First-principles data

LDA predicts that a neutral tellurium-on-cadmium antisite defect in PbCdTe₂ (R-3m, no. 166) (periodic cell with 28 atoms) has a mean outward shift of the defect site's first shell of neighbours of 0.077 Å and a largest shift of a host atom of 0.080 Å.
GGA-PBE predicts that the (001) surface plane of SnGeO₄ (P2/c, no. 13) (thickness t = 5.1 Å) has an ionization potential of 8.50 eV.
PBE+D3(BJ) gives LiBiCl₄ (C2/m, no. 12) a mean spacing of the layers of 5.894 Å.
GGA-PBE predicts that the (110) surface plane of LiTiO₂ (P4/mmm, no. 123) (thickness t = 6.3 Å) has a mean distance to the nearest neighbour of 1.985 Å, a distance between the film's outermost nuclei of 4.266 Å and a shortest distance between two atoms of 1.970 Å.
r2SCAN+D3(BJ) predicts that orthorhombic SiP2 (Pbam) has a lattice constant a of 9.854 Å, a lattice constant b of 14.39 Å, a lattice constant c of 3.433 Å, a density of 2.457 g/cm³, a mean distance to the nearest neighbour of 2.241 Å and a mean spacing of the layers of 7.194 Å. Measurements on SiP2 (Pbam) find a = 10.08, b = 13.98, c = 3.436 Å (on the paper's own axes).
RPBE predicts that the (10-10) surface of CdMn3Te4 (P-3m1) (11.0 Å film) (remark: not the ground state; doubtful: it includes the strain energy of another functional's geometry) has a surface energy of 0.31 J/m2.
GGA-PBEsol gives the (11-20) surface plane of TiBi₂AlO₆ (R-3, no. 148) (thickness t = 8.3 Å) a mean distance to the nearest neighbour of 1.949 Å, a distance between the film's outermost nuclei of 7.706 Å and a shortest distance between two atoms of 1.738 Å.
optB88-vdW predicts that the (100) surface plane of InAl₂P₃ (I-4m2, no. 119) (thickness t = 4.0 Å) has an ionization potential of 5.95 eV.
GGA-PBE predicts that a substitutional selenium impurity at the sulfur site (next to 2 Hf and 2 Te) in a sheet of Hf₂Te₃S₃ (x_Se = 8.33%) has a height between the outermost atoms of 6.942 Å, a mean distance from the doped site to its 4 nearest neighbours of 2.777 Å and a change in area per atom of 2.128 %.
LDA gives the (0001) surface plane of Ag₃AuS₂ (R32, no. 155) (thickness t = 8.2 Å) a theoretical smallest direct gap of 1.070 eV.
GGA-PBE gives LaY₂S₃ (Immm, no. 71) a density of states within about 0.4 eV of the Fermi level of 0.499 states/eV per atom, a Drude plasma energy (mean over directions) of 5.818 eV, a resistivity times mean free path, ρλ (mean over directions) of 11.34 10⁻¹⁶ Ω m² and an energy of mixing from LaS and YS in the Fm-3m structure of 15.28 meV/atom.
rSCAN gives PtTe₂ (P-3m1, no. 164) (remark: doubtful) a density of states within about 0.4 eV of the Fermi level of 0.350 states/eV per atom.